Calculated properties

| Formula | Space group | Theory | V<sub>0</sub> (AFQMC) [Å³/atom] | AFQMC bulk modulus [GPa] | measured |
|---|---|---|---|---|---|
| B1 barium telluride | - | AFQMC on the volume (with the RPA's size correction and r2SCAN's curve) | 43.12 | 33 | volume = 42.62 Å³/atom (diffraction), bulk modulus = 30.5 GPa (NaCl type, mean cation polyhedral modulus, equals crystal's by symmetry) |
| KBa2IO6 | Fm-3m | AFQMC on the volume (with the RPA's size correction and r2SCAN's curve) | 15.81 | 89 | - |
| CdTe (cadmium telluride) | - | AFQMC on the volume (with the RPA's size correction and r2SCAN's curve) | 34.37 | 46 | volume = 34.01 Å³/atom (diffraction), bulk modulus = 42 GPa (zincblende, powder, high-pressure XRD) |